Benchmark for SrCo2(AsO4)2 (P-1)

Volume: calculated: r2SCAN+U 12.85 Å³/atom; PBE+U 13.48 Å³/atom | measured: 12.70 Å³/atom (diffraction)